According to DFT (LDA), B3NP2 in Imm2 (+3% uniaxial strain along [010]) has an energy relative to the unstrained cell of 12.20 meV/atom and a uniaxial stress, positive in tension of 13.57 GPa.
According to DFT-PBEsol, Mo2Nb in Cmcm (at p = 6 GPa) has a density of states within about 0.2 eV of the Fermi level of 0.509 states/eV per atom.
According to optB88-vdW, Zn2LuSrSi2 in P-3m1 has a volume of 21.3 Å³/atom.
At the DFT (LDA) level, Ni2PtZnN in P4/mmm shows a density of states within about 0.4 eV of the Fermi level of 0.676 states/eV per atom.
In experiments on KBr (Fm-3m), the volume is 35.94 Å³/atom (diffraction). According to DFT (LDA), rock-salt potassium bromide has a volume of 32.3 Å³/atom.
At the DFT-r2SCAN level, Ba2MnZn2P2O2 in I4/mmm shows a density of 5.538 g/cm³, a mean distance to the nearest neighbour of 2.413 Å, a lattice constant a of 4.164 Å and a mean distance from the P site to its 4 nearest neighbours of 2.492 Å.
According to DFT-PBEsol, Ca4Cd2SbAsBi2 in Cm (remark: without LO-TO splitting) has a top optical phonon of 234 cm-1.
Experimentally, HgSe (F-43m) has a volume of 28.15 Å³/atom (diffraction). At the DFT (LDA) level, HgSe (mercuric selenide) in Pnma shows a volume of 25.9 Å³/atom.